DFT results

| Compound | Space group | System | Functional | Remark | Result | observed |
|---|---|---|---|---|---|---|
| 3R-gallium selenide | - | Au<sub>Se</sub> (site 2 of 2), 1 in 14 | r2SCAN | - | calculated largest energy gap near the Fermi level 0.791 eV; calculated E<sub>gap</sub> (HOMO-LUMO) 0.000 eV | undoped GaSe (R3m): band gap 2.0 eV |
| Sr<sub>3</sub>V<sub>2</sub>O<sub>8</sub> (strontium orthovanadate) | R-3m | Ca<sub>Sr</sub> (6-fold site), 1 in 12 | PBEsol | - | calculated largest energy gap near the Fermi level 3.640 eV; calculated E<sub>gap</sub> (HOMO-LUMO) 3.640 eV | undoped Sr3V2O8 (R-3m): band gap 3.45 eV (powder, 295 K, UV-visible diffuse reflectance) |
| K2PtCl6-type rubidium hexachlorozirconate | - | neutral V<sub>Zr</sub>, 36-atom cell | HSE06 | - | calculated largest energy gap near the Fermi level 2.541 eV; net spin magnetic moment per cell 4 Bohr magnetons; maximum atom-resolved spin moment 0.623 Bohr magnetons | - |
| BaLaAuTe<sub>3</sub> | P2<sub>1</sub>/m | neutral V<sub>Te</sub> (next to 3 Au, 2 Ba and 1 La), 24-atom cell | HSE06 | - | calculated largest energy gap near the Fermi level 1.059 eV; calculated E<sub>gap</sub> (HOMO-LUMO) 1.059 eV | - |
| CaN<sub>6</sub> | Fddd | As<sub>N</sub> (2-fold site), 1 in 36 | evGW0@r2SCAN | - | calculated largest energy gap near the Fermi level 5.223 eV; calculated E<sub>gap</sub> (HOMO-LUMO) 5.223 eV | - |
| CuRhF<sub>6</sub> | R-3 | - | HSE06 | - | calculated largest energy gap near the Fermi level 2.738 eV; calculated E<sub>gap</sub> (HOMO-LUMO) 0.931 eV; maximum atom-resolved spin moment 1.103 Bohr magnetons | - |
| Zn<sub>3</sub>InAlSe<sub>6</sub> | R3 | As<sub>Se</sub> (next to 1 In and 3 Zn), 1 in 18 | HSE06 | - | calculated largest energy gap near the Fermi level 2.210 eV; calculated E<sub>gap</sub> (HOMO-LUMO) 0.000 eV | - |
| AgInGeSe<sub>4</sub> | I-4 | - | HSE06 | - | calculated largest energy gap near the Fermi level 1.865 eV; calculated E<sub>gap</sub> (HOMO-LUMO) 1.865 eV | AgInGeSe4 (tetragonal): band gap 1.58 eV |
| In<sub>2</sub>GeTe | I-42d | Sn<sub>Ge</sub>, 1 in 8 | HSE06 | - | calculated largest energy gap near the Fermi level 0.353 eV; calculated E<sub>gap</sub> (HOMO-LUMO) 0.353 eV | - |
| AgNCO | R-3 | Ga substituting for Ag, 1 in 6 | r2SCAN50 | - | calculated largest energy gap near the Fermi level 6.618 eV; calculated E<sub>gap</sub> (HOMO-LUMO) 6.618 eV | - |
| Mg<sub>2</sub>PbMnO<sub>6</sub> | R3 | - | AM05 | - | calculated largest energy gap near the Fermi level 0.887 eV; calculated E<sub>gap</sub> (HOMO-LUMO) 0.887 eV | - |
| MgC2 | P42/mnm | - | RS-DDH | - | calculated largest energy gap near the Fermi level 4.580 eV; calculated E<sub>gap</sub> (HOMO-LUMO) 4.580 eV | - |
| Sr<sub>2</sub>AsCl | R-3m | neutral As<sub>i</sub>, 28-atom cell | r2SCANh | - | calculated largest energy gap near the Fermi level 1.608 eV; calculated E<sub>gap</sub> (HOMO-LUMO) 0.000 eV; net spin magnetic moment per cell 1 Bohr magnetons; maximum atom-resolved spin moment 0.209 Bohr magnetons | - |
| GeAl2O4 | Ama2 | - | PBE0 | - | calculated largest energy gap near the Fermi level 6.035 eV; calculated E<sub>gap</sub> (HOMO-LUMO) 6.035 eV | - |
| SnS<sub>2</sub> (tin disulfide) | I4<sub>1</sub>/amd | Si<sub>Sn</sub>, 1 in 8 | AM05 | - | calculated largest energy gap near the Fermi level 0.947 eV; calculated E<sub>gap</sub> (HOMO-LUMO) 0.947 eV | undoped SnS2 (P-3m1): band gap 2.28 eV (single crystal, 300 K, indirect, XPS and IPES) |
| LiTlZnSe2 | P3m1 | S substituting for Se (next to 1 Li and 3 Zn), 1 in 12 | HSE06 | - | calculated largest energy gap near the Fermi level 1.448 eV; calculated E<sub>gap</sub> (HOMO-LUMO) 1.448 eV | - |
| Mg2HgZn5S8 | P3m1 | Sb substituting for S (site 3 of 8), 1 in 24 | rMS-RPBEl | doubtful: the moment doesn't fit the electron count, so bands are partly filled on this k-mesh | calculated largest energy gap near the Fermi level 1.192 eV; calculated E<sub>gap</sub> (HOMO-LUMO) 0.000 eV | - |
| Sr<sub>4</sub>OCl<sub>6</sub> (strontium oxychloride) | P6<sub>3</sub>mc | - | HSE06 | - | calculated largest energy gap near the Fermi level 6.105 eV; calculated E<sub>gap</sub> (HOMO-LUMO) 6.105 eV | - |
| CaCr<sub>2</sub>Se<sub>4</sub> | P2/m | Ti<sub>Cr</sub> (site 2 of 2), 1 in 8 | HSE06 | - | calculated largest energy gap near the Fermi level 1.059 eV; calculated E<sub>gap</sub> (HOMO-LUMO) 1.059 eV; net spin magnetic moment per cell 22 Bohr magnetons; maximum atom-resolved spin moment 3.175 Bohr magnetons | - |
| SnNb<sub>2</sub>O<sub>6</sub> (tin niobate) | C2/c | Ta<sub>Nb</sub>, 1 in 8 | GW (G0W0 from r2SCAN) | - | calculated largest energy gap near the Fermi level 3.275 eV; calculated E<sub>gap</sub> (HOMO-LUMO) 3.275 eV | undoped SnNb2O6 (C2/c): optical gap 2.3 eV (powder, diffuse reflectance) |
| cubic hafnium(IV) nitride | - | Mg<sub>Hf</sub>, 1 in 24 | LDA | - | calculated largest energy gap near the Fermi level 1.054 eV; calculated E<sub>gap</sub> (HOMO-LUMO) 0.000 eV | undoped Hf3N4 (cubic (c-Hf3N4), I-43d): band gap 1.8 eV |
| Sc2H2ClBr3 | P3m1 | neutral H vacancy (site 2 of 2), 32-atom cell | r2SCAN+D3(BJ) | - | calculated largest energy gap near the Fermi level 1.970 eV; calculated E<sub>gap</sub> (HOMO-LUMO) 0.572 eV | - |
| Ca<sub>2</sub>GeS<sub>4</sub> | P2<sub>1</sub> | Se<sub>S</sub> (site 3 of 4), 1 in 16 | GW (G0W0 from r2SCAN) | - | calculated largest energy gap near the Fermi level 4.024 eV; calculated E<sub>gap</sub> (HOMO-LUMO) 4.024 eV | - |
| AgBC<sub>4</sub>N<sub>4</sub> (silver tetracyanoborate) | P-43m | Cl<sub>C</sub>, 3.57% Cl | DD-RSH-CAM | - | calculated largest energy gap near the Fermi level 6.101 eV; calculated E<sub>gap</sub> (HOMO-LUMO) 6.101 eV; net spin magnetic moment per cell 1 Bohr magnetons; maximum atom-resolved spin moment 0.646 Bohr magnetons | - |